According to SevenNet-l3i5+D3(BJ) (machine-learned potential), Bi2Te2S (R3m) has a cell volume per atom of 30 Å^3/atom. Experiment gives Bi2Te2S (R-3m) a volume of 32.48 Å³/atom (diffraction).
According to PBE, the (11-20) facet of FeNi (R-3m, No. 166) (6.2 Å film) has a vacuum work function of 3.8 eV.
According to HSE06@PBE, a N atom occupying an O lattice site in a sheet of thallium(I) oxide (11.1% N) has an ionization energy of 5.0 eV.
At the r2SCAN level, the (100) facet of ordered In0.25Ga0.25Al0.5N (I-4, No. 82) (4.5 Å film) shows a surface energy of 2.5 J m⁻².
According to HSE06@PBE, the (100) facet of t-zirconia (5.4 Å film) has a calculated Eg of 4.4 eV. Measurements on bulk ZrO2 (tetragonal, P42/nmc) find a band gap of 5.8 eV.
According to PBE, a neutral Si vacancy (site 2 of 4) in ordered Ge0.2Si0.8 (C2/m, No. 12) (30-atom cell) has a calculated HOMO-LUMO energy gap ΔEHL of 0.000 eV.
According to r2SCAN, a Sb atom occupying a Ge lattice site (site 4 of 9) in ordered Ge0.9Si0.1 (R3m, No. 160) (1 in 36) (remark: doubtful: it includes the strain energy of another functional's geometry) has a substitution energy E_sub of 1.0 eV.
At the r²SCAN+D3(BJ) level, the (110) surface of zinc-blende CuCl (F-43m) (7.5 Å film) shows an ionization energy of 5.4 eV.
At the PBEsol level, the (110) facet of beta′-ZnCu (6.2 Å film) shows a surface energy of 1.4 J m⁻².
At the r2SCAN level, Mo substituting for W in WTiSi2 (P-6m2) (1 in 9) shows a density of states N(E) averaged over approximately EF ± 0.4 eV of 0.466 states/eV per atom.
At the PBE level, ordered Hf0.5Ti0.5Si2 (Amm2, No. 38) shows a density of states N(E) averaged over approximately EF ± 0.4 eV of 0.287 states/eV per atom.
According to MACE-MPA-0 (machine-learned potential), ZrTi2Si3O12 (P1) has a G_Hill of 11.24 GPa, a Young's modulus (Voigt–Reuss–Hill average) of 27.52 GPa, a highest Γ-point phonon frequency of the simulation cell of 1059 cm⁻¹, an E_mix (ref. TiSiO4 and ZrSiO4, both P2) of 5.811 meV per atom, a Hill-averaged Poisson ratio of 0.224 and a longitudinal wave speed cL in a polycrystal of 3.520 km/s.